Simulation summary

Ba2ZrTiO6 (Pmm2), at 6 GPa / rigid-ion Morse (force field) (remark: doubtful) / atomic volume 13.4 Å³/atom
Al2NP (P3m1), -1.5% biaxial strain in the (10-10) plane / DFT (PBE) / atomic volume 15.0 Å³/atom
Ag3CuNi2Sn2 (P-4m2), +0.8% uniaxial strain along [100] / SevenNet-l3i5 (machine-learned potential) / atomic volume 16.3 Å³/atom
PtPdNi2 (C2/m, #12), +1% uniaxial strain along [100] / BLYP / atomic volume 14.2 Å³/atom
hexagonal Mg2Ni (P6222, #180), +2.4% biaxial strain in the (10-10) plane / EAM (force field) / atomic volume 19.6 Å³/atom; vs experimental value: unstrained Mg2Ni (P6222): volume 17.25 Å³/atom (diffraction)
Cd4Rh2HgSi (R3m, #160) / DFT (LDA) / atomic volume 18.6 Å³/atom
elemental silver (Fm-3m, #225) / PBE+D3(BJ) / atomic volume 16.9 Å³/atom; vs experimental value: volume 17.06 Å³/atom (diffraction)
LaYIn2O6 (P3m1, #156), at 9 GPa / DFT (r2SCAN) / atomic volume 12.8 Å³/atom
Fe3PtCo2 (P4/mmm, #123) / DFT (PBE) / atomic volume 12.3 Å³/atom
KBiRu2O6 (Imm2, #44), -1.5% uniaxial strain along [001] / SevenNet-l3i5 (machine-learned potential) / atomic volume 12.5 Å³/atom
Hg2ZnS2Se (Cm, #8) / Stillinger-Weber (force field) / atomic volume 24.2 Å³/atom
LiBiSe2 (R-3m, #166) / PET-MAD-S 1.6 (machine-learned potential) / atomic volume 24.3 Å³/atom
InGaAlP3 (Cm, #8) / PET-OMAD-S+D3(BJ) (machine-learned potential) / atomic volume 21.3 Å³/atom
Sn3S4Se2 (P3m1, #156), +3.6% biaxial strain in the (0001) plane / PBE+D3(BJ) / atomic volume 24.1 Å³/atom
millerite (nickel monosulfide) (R3m, #160), +1% biaxial strain in the (0001) plane / PET-MAD-S 1.6 (machine-learned potential) / atomic volume 13.8 Å³/atom; vs experimental value: unstrained NiS (R3m): volume 13.96 Å³/atom (diffraction)
TiMoSTe3 (P3m1, #156) / DFT (LDA) / atomic volume 23.4 Å³/atom
SrAg2Zn2 (I4/mmm, #139) / PET-OMAD-S (machine-learned potential) / atomic volume 20.8 Å³/atom
NaCuH2O2 (C2, #5) / DFT (PBEsol) / atomic volume 10.8 Å³/atom
PdAuSn8 (C222, #21), +1.5% uniaxial strain along [010] / MACE-MPA-0 (machine-learned potential) / atomic volume 25.5 Å³/atom
TaNbVN3 (P-6m2, #187), P-6m2 order with 14% unlike pairs / DFT (LDA) / atomic volume 9.8 Å³/atom
Sc2InGa2N5 (R-3m) / LAK / atomic volume 11.1 Å³/atom
1T-titanium diselenide (P-3m1, #164), +2% biaxial strain in the (0001) plane / rev-vdW-DF2 / atomic volume 22.0 Å³/atom; vs experimental value: unstrained TiSe2 (P-3m1): volume 21.60 Å³/atom (diffraction)
TaNb2Ru9 (P4/mmm, #123) / DFT (PBE) / atomic volume 14.8 Å³/atom
In2GeSiO7 (Cm), -1.6% biaxial strain in the (100) plane / DFT (PBEsol) / atomic volume 12.3 Å³/atom
Pd6Ge2Si (P-6, #174) / DFT (r2SCAN) / atomic volume 14.8 Å³/atom
ScBN2 (R3m, #160) / DFT (r2SCAN) / atomic volume 10.0 Å³/atom
HfZrTi2N4 (Pmmm, #47), +0.8% biaxial strain in the (010) plane / SevenNet-l3i5 (machine-learned potential) / atomic volume 11.1 Å³/atom
bcc tungsten / EAM (force field) / atomic volume 15.9 Å³/atom; vs experimental value: volume 15.85 Å³/atom (diffraction)
B2 PtAl (Pm-3m, #221) / DFT (r2SCAN) / atomic volume 14.4 Å³/atom
titanium orthosilicate (P21, #4) / SevenNet-0 (machine-learned potential) / atomic volume 20.9 Å³/atom
ScNi6AsP3 (P-6m2, #187), +1.2% uniaxial strain along [0001] / DFT (PBE) / atomic volume 12.6 Å³/atom
epsilon-iron / DFT (PBE) (remark: doubtful) / atomic volume 10.2 Å³/atom; vs experimental value: Fe (Im-3m): volume 11.78 Å³/atom (298 K, diffraction)